How well do first-principles methods describe NaClO4 (F-43m)?

Volume: calculated: DFT (PBE) 17.18 Å³/atom; PBE0 16.66 Å³/atom | measured: 15.88 Å³/atom (diffraction)